| Compound | Space group | System | Method | Remark | Result | measured |
|---|---|---|---|---|---|---|
| HfZrO4 | I41/a | +0.5% uniaxial strain along [001] | r2SCAN | - | energy relative to the unstrained cell 0.181 meV/atom; uniaxial stress, positive in tension 1.498 GPa | - |
| tetragonal Al₂Y₃ | P4₂/mnm, no. 136 | +2.4% [001] uniaxial strain | r2SCAN | - | volume 26.3 Å³/atom | - |
| Ti2MnNb6O21 | Cm | - | r2SCAN | - | calculated gap between filled and empty bands at the mesh's k-points, which can be wider than the band gap (0 if under 0.1 eV) 0.90 eV | - |
| hexagonal PtNi | P-6m2, no. 187 | - | LDA | - | magnetic moment 0.53 μB/atom | PtNi (disordered, Fm-3m): saturation moment per atom 0.25 μB (disordered, vibrating sample magnetometer) |
| hexagonal Sn₃P₄ | P6₃/m, no. 176 | - | PET-MAD-S 1.6 (machine-learned potential) | - | shear modulus (Hill average) 18.58 GPa; Young's modulus (Hill average) 49.33 GPa; elastic constant C11 73.10 GPa; elastic constant C12 38.36 GPa; elastic constant C13 29.90 GPa; elastic constant C33 86.04 GPa | - |
| Pb2SnS2Se | P3m1 | - | PBE | - | formation energy -0.51 eV/atom | - |
| trigonal CrMo₇N₈ | P3m1, no. 156 | - | SevenNet-l3i5 (machine-learned potential) | - | formation energy -0.43 eV/atom | - |
| SnSiO4 | Cmmm | -0.5% uniaxial strain along [001] | GW (G₀W₀@PBE) | - | calculated band gap 3.72 eV | - |
| Rh2Cu | I4/mcm | - | r2SCAN | - | density of states within about 0.2 eV of the Fermi level 0.897 states/eV per atom; spin polarisation near the Fermi level -54.23 %; largest spin moment on one atom 1.138 μB | - |
| rhombohedral InSbSe₃ | R3m, no. 160 | - | r2SCAN+D3(BJ) | - | volume 26.3 Å³/atom | - |
| rhombohedral LiAsF₆ (lithium hexafluoroarsenate) | R-3, no. 148 | -2% [11-20] uniaxial strain | PBEsol | - | energy relative to the unstrained cell 0.585 meV/atom; uniaxial stress, positive in tension -0.605 GPa | - |
| rhombohedral In₄Se₃S | R3m, no. 160 | - | WC | doubtful: the gap is so narrow that the bands may be crossed or inverted | calculated band gap 0.10 eV | - |
| thiospinel magnesium thiochromite | - | at 5 GPa | PBE | - | lattice constant a 10.02 Å; density 3.392 g/cm³; mean distance to the nearest neighbour 2.385 Å | MgCr2S4 (Fd-3m) at ambient pressure: a = 10.143 Å (powder) |
| tetragonal TiLu₂MgO₆ | P4/mmm, no. 123 | - | r2SCAN | - | formation energy -3.20 eV/atom | - |
| tetragonal Li₂PtF₆ (lithium hexafluoroplatinate(IV)) | P4₂/mnm, no. 136 | - | PBE | - | calculated smallest direct gap 2.288 eV | - |
| scheelite-type CaMoO4 | I41/a | -1% biaxial strain in the (001) plane | HSE06@PBE | - | calculated smallest direct gap 5.266 eV | unstrained CaMoO4 (tetragonal scheelite, I41/a): band gap 4.5 eV (single crystal, optical absorption) |
| tetragonal Mo₄Cu₄NaK₃N₈ | I-4m2, no. 119 | at 1.5 GPa | PBE | - | density of states within about 0.4 eV of the Fermi level 0.555 states/eV per atom | - |
| ideal β-cristobalite germanium dioxide | - | at 1.5 GPa | revPBE | - | calculated band gap 2.65 eV | GeO2 (rutile, P42/mnm) at ambient pressure: optical gap 5.35 eV (direct-allowed transition) |
| tetragonal Zr₂PbCaO₆ | P4mm, no. 99 | - | PBEsol | - | energy relative to the P4/mmm structure -51.17 meV/atom | - |
| TaSnPt2Se8 | P2/m | - | r2SCAN+rVV10 | doubtful: it includes the strain energy of another functional's geometry | formation energy -0.49 eV/atom | - |
| hexagonal CsCl (cesium chloride) | P6₃/mmc, no. 194 | - | PET-MAD-S 1.6 (machine-learned potential) | - | energy relative to the rocksalt structure 54.62 meV/atom | - |
| trigonal NiCo₄Fe | P3m1, no. 156 | (0001)-plane biaxial strain: +0.5% | PBEsol | - | volume 10.7 Å³/atom | - |
| tetragonal MgHgS₂ | P4/mmm, no. 123 | - | PBEsol | - | volume 19.2 Å³/atom | - |
| CoPtCu6 | P-6m2 | +1.5% biaxial strain in the (0001) plane, other dimensions held | PBE | - | density of states within about 0.2 eV of the Fermi level 0.825 states/eV per atom; spin polarisation near the Fermi level -61.94 %; largest spin moment on one atom 1.616 μB; mean in-plane stress, positive in tension 5.049 GPa | - |